Benchmark for Na2BeF4 (Pnma)

Density: calculated: r2SCAN+rVV10 2.71 g/cm³ | experiment: 2.47 g/cm³; 2.48 g/cm³ (γ (orthorhombic)); 2.475 g/cm³ (orthorhombic S1_2)
Volume: calculated: r2SCAN+rVV10 11.46 Å³/atom | experiment: 12.49 Å³/atom (diffraction)